rocksalt europium(II) sulfide [Fm-3m]
functional: DFT-r2SCAN
formation energy from the elements: -2.46 eV/atom
experiment: formation enthalpy = -443.5 kJ/mol (rock-salt, 298 K)

zincblende indium antimonide [F-43m]
functional: r2SCAN+rVV10
formation energy from the elements: -0.20 eV/atom
experiment: formation enthalpy = -30.5 kJ/mol, or -0.158 eV/atom (zincblende, 300 K)

KPdF3 [R-3c]
functional: DFT-r2SCAN
formation energy from the elements: -2.13 eV/atom

rhombohedral CsGeCl3 [R3m]
functional: DFT-r2SCAN
formation energy from the elements: -1.54 eV/atom

POCl2F [Cmc21]
functional: r2SCAN+rVV10
formation energy from the elements: -1.71 eV/atom

wurtzite ZnSe [P63mc]
functional: DFT-r2SCAN
formation energy from the elements: -0.85 eV/atom
experiment: ZnSe (F-43m): formation enthalpy = -170 kJ/mol (give or take 0.022, at room temperature, by oxide-melt solution calorimetry)

rubidium niobate [R3m]
functional: DFT-r2SCAN
formation energy from the elements: -2.70 eV/atom